Task: estimate the DFT-HSE06 result for Li3PO4 (I-42m).
Answer: mean electron effective mass 0.61 electron masses

Task: estimate the rev-vdW-DF2 result for HfZrSeO5 (No. 6).
Answer: formation energy -2.52 eV per atom

Q: What does rev-vdW-DF2 give for niobium silver telluride (Nb2AgTe4) (No. 156)?
A: The density of states within about 0.2 eV of the Fermi level is 0.646 states/eV per atom.

Task: estimate the DFT-r2SCAN result for CdPb4S3Se2 (No. 139).
Answer: formation energy -0.67 eV per atom

Q: What does LDA (VWN) give for Ni2Cu4Al9 intermetallic (No. 164)?
A: The density of states within about 0.4 eV of the Fermi level is 0.241 states/eV per atom.

Q: What does SCAN give for lithium silver bismuth chloride (LiAg2BiCl6) (No. 146)?
A: The formation energy is -1.07 eV per atom.

Task: estimate the MACE-MPA-0 (machine-learned potential) result for yttrium niobium sulfide (Y6NbS12) (No. 148).
Answer: bulk modulus 58 GPa

Task: estimate the BLYP result for Zr4Pt4SiGe3 (Pm).
Answer: density of states within about 0.4 eV of the Fermi level 0.297 states/eV per atom

Q: What does DFT-PBEsol give for Mg4ZnSeTe4 (No. 8) (+1.5% (001) biaxial strain)?
A: The mean electron effective mass is 0.15 electron masses.

Task: estimate the DFT-r2SCAN result for barium scandium oxide (Ba2Sc2O5) (No. 14).
Answer: mean electron effective mass 0.53 electron masses

Task: estimate the DFT-r2SCAN result for K2TeF2Cl4 (I4/mmm).
Answer: mean electron effective mass 0.82 electron masses

Task: estimate the DFT-r2SCAN result for Sc5SiSeS3 (No. 8) (-2.4% (010) biaxial strain).
Answer: volume 18.1 Å³ per atom

Task: estimate the MACE-MPA-0 (machine-learned potential) result for BaSrPbRuO6 (No. 216) (remark: not the ground state; without LO-TO splitting).
Answer: highest zone-center phonon frequency 486 cm⁻¹

Q: What does PET-OMAD-S (machine-learned potential) give for LiAgIn2Sn2Se8 (No. 44)?
A: The bulk modulus is 51 GPa.

Q: What does DFT-HSE06 give for Ta2W3Ru4 intermetallic (No. 164)?
A: The density of states within about 0.2 eV of the Fermi level is 0.616 states/eV per atom.

Task: estimate the DFT-PBEsol result for Fe6Ga2Al intermetallic (No. 12).
Answer: net magnetic moment 1.47 μB per atom

Q: What does r2SCAN+rVV10 give for InB2N3 (No. 176) (at a pressure of 2 GPa)?
A: The change in volume is -3.906 %.

Q: What does SOGGA give for Co5Pd2Ni5 intermetallic (No. 12)?
A: The calculated band gap is 0.00 eV.

Q: What does DFT-r2SCAN give for Ni4Co2AuIn3 (Pm) (+1.5% biaxial strain in the (001) plane)?
A: The net magnetic moment is 0.49 μB per atom.

Q: What does DFT-r2SCAN give for Ni3AuIn2 intermetallic (No. 191) (-0.8% (0001) biaxial strain)?
A: The volume is 16.5 Å³ per atom.

Q: What does DFT-r2SCAN give for strontium gold phosphide (SrAuP) (No. 194)?
A: The lattice constant a is 4.344 Å, the lattice constant c is 8.504 Å, the density is 7.542 g/cm³ and the mean distance to the nearest neighbour is 2.768 Å.

Measurements on Ga2S3 (Cc) find a volume of 21.34 Å³/atom (294 K, diffraction).
Q: What does PET-MAD-S 1.6+D3(BJ) (machine-learned potential) give for monoclinic gallium(III) sulfide?
A: The volume is 21.4 Å³ per atom.

Q: What does WC give for TiNi2Si3 (R3m)?
A: The calculated band gap is 0.00 eV.

Task: estimate the MN15 result for LuSeO3F (No. 2).
Answer: calculated band gap 7.23 eV